LDA run on β-NbNO, (001) facet, film thickness 7.6 Å finished: computed band gap = 1.6 eV [measured: NbNO (P21/c): band gap = 2.1 eV (film)]
LDA (VWN) run on titanium nitride, (001) facet, film thickness 6.4 Å finished: density of states within about 0.2 eV of the Fermi level = 0.404 states/eV per atom
PBE run on Li4Fe4S4TeSe3 (space group P3m1) finished: volume = 19 Å³/atom
LDA run on HfTi3Si3Ge (space group Pm) (remark: doubtful: it includes the strain energy of another functional's geometry) finished: formation energy = -0.8 eV/atom